Computed values

GaAl5As6 (Cm), -2% uniaxial strain along [100] by PET-OMAD-S (machine-learned potential) -> volume per atom 23 Å³/atom
Y2InN3 (#164), fixed Sc2InN3 cell by GGA-PBE -> εs 30
Cu2FeSe3 (#187) by GGA-PBE (remark: not the ground state) -> volume per atom 21 Å³/atom
FeCoNi2 (Pmm2), +2.4% biaxial strain in the (100) plane by GGA-PBEsol -> D(E) averaged from about 0.4 eV below to about 0.4 eV above EF 0.864 states/eV per atom, electron spin polarization in an energy window around EF -49.90 %, maximum local spin moment 2.760 Bohr magnetons, elastic strain energy 9.095 meV per atom, average in-plane stress (tensile positive) 5.542 GPa
aluminum nitride by GW (G₀W₀@PBE) -> calculated energy band gap 5.6 eV; vs expt.: band gap = 6.1 eV (wurtzite, 0 K)
GeBi2Se2Te2 (Pmm2) by r²SCAN (remark: doubtful: it includes the strain energy of another functional's geometry) -> enthalpy of formation -0.1 eV per atom
quartz (silica) (#154), biaxial ε∥ = -4.5%, (0001) plane by GGA-PBEsol -> volume per atom 12 Å³/atom; vs expt.: unstrained SiO2 (P3221): volume = 12.54 Å³/atom (diffraction)
TaN (P63mc) by GGA-PBEsol -> softest optical mode frequency at q = 0 (negative if unstable) 79.90 cm^-1
ordered Mg0.5Zn0.5Cl2 (#115), uniaxial strain ε = -1% along [110] by LAK (remark: doubtful) -> hole conductivity effective mass (directional harmonic mean) 1.754 m0
ordered Hf0.5Zr0.5N (#129) by GGA-PBEsol -> D(E) averaged from about 0.2 eV below to about 0.2 eV above EF 0.299 states/eV per atom
HfTi2VO8 (#3), (010) biaxial strain, ε∥ = +1.6%, ε⊥ = 0 by GGA-PBEsol -> maximum local spin moment 0.721 Bohr magnetons, elastic strain energy 8.450 meV per atom, average in-plane stress (tensile positive) 7.843 GPa
4H-SiC (P63mc), at 10 GPa by GGA-PBEsol (remark: doubtful: the pseudopotential, basis or grid may have caused an error; without LO-TO splitting) -> maximum zone-center phonon frequency (no LO-TO splitting) 939 cm^-1; vs expt.: SiC (3C (zinc blende), F-43m) at ambient pressure: highest zone-centre phonon = 797.5 cm⁻¹ (292 K, FTIR reflectance)